formula, space group, functional, remark, result, measured
HfZrOs₄Si₂, P4/mmm, HSE06, -, calculated least direct gap 1.19 eV; calculated band gap with spin-orbit coupling 0.95 eV, -
Zn₄PS₂Br, I4̄, HSE06, -, calculated least direct gap 2.91 eV; calculated band gap with spin-orbit coupling 2.88 eV; density 4.17 g/cm³; energy above competing phases 17 meV/atom, -
KNaAl2Te2S2, P4212, HSE06, -, calculated least direct gap 3.02 eV; calculated band gap with spin-orbit coupling 2.86 eV, -
W₂Mo₇Se₅S₆₁, P1, HSE06+D3, -, calculated least direct gap 2.37 eV; calculated band gap with spin-orbit coupling 2.29 eV; density 3.17 g/cm³; energy above competing phases 41 meV/atom, -
HgCdZn(SH)S₂Cl, P2₁/m, HSE06+D3, -, calculated least direct gap 2.47 eV; calculated band gap with spin-orbit coupling 2.46 eV; density 4.88 g/cm³; energy above competing phases 43 meV/atom, -
Mg₂PCl, I4̄2d, HSE06, -, calculated least direct gap 2.90 eV, -
Na₂BaBi₃TcO₁₃, P3̄, HSE06, -, calculated least direct gap 2.79 eV; calculated band gap with spin-orbit coupling 2.77 eV, -
TlInGa2N4, I-42m, HSE06, -, calculated least direct gap 0.74 eV; calculated band gap with spin-orbit coupling 0.74 eV, -
YNiWO6, Pna21, r2SCAN+U, -, calculated least direct gap 0.58 eV, -
NaSr₄SiS₄, I4̄, HSE06, -, calculated least direct gap 2.51 eV; calculated band gap with spin-orbit coupling 2.43 eV, -
SrBiO₃, R3̄, r2SCAN, -, calculated least direct gap 1.51 eV, -
PdIn₂O₄, P2₁/c, HSE06, -, calculated least direct gap 2.74 eV; calculated band gap with spin-orbit coupling 2.00 eV, -
Mg9Ni6Ga4O21, Cm, HSE06, -, calculated least direct gap 4.01 eV; density 5.13 g/cm³; energy above competing phases 35 meV/atom, -
MgBe₂S₃, Cmc2₁, HSE06, -, calculated least direct gap 5.06 eV, -
AuCrS₂, R3̄m, HSE06, -, calculated least direct gap 2.53 eV; calculated band gap with spin-orbit coupling 1.68 eV, -
M-fergusonite dysprosium tantalate, -, HSE06, 4f levels left out, calculated least direct gap 5.87 eV, -
SiC2H4F4, P-1, HSE06, -, calculated least direct gap 6.48 eV, -
CdSnAsP, I212121, HSE06, -, calculated least direct gap 0.75 eV, -
lithium peroxide, P6̄2m, HSE06, -, calculated least direct gap 5.20 eV, "Li2O2 (P63/mmc): optical gap = 3.0 eV (powder, 295 K, UV/Vis diffuse reflectance)"
Cu₂CdTiO₄, P2/c, HSE06, -, calculated least direct gap 2.69 eV; calculated band gap with spin-orbit coupling 2.62 eV; density 5.66 g/cm³; energy above competing phases 43 meV/atom, -
Ac₂FeAlO₆, R3̄, r2SCAN+U, -, calculated least direct gap 2.58 eV, -
MgHfO3, R3c, HSE06, -, calculated least direct gap 6.93 eV; density 7.33 g/cm³; energy above competing phases 29 meV/atom, -
Ca₆ZrO₈, Fm3̄m, r2SCAN0, -, calculated least direct gap 6.91 eV; density 3.55 g/cm³; energy above competing phases 16 meV/atom, -
In₃GaSb₄, P4̄3m, HSE06, -, calculated least direct gap 0.40 eV; calculated band gap with spin-orbit coupling 0.15 eV, -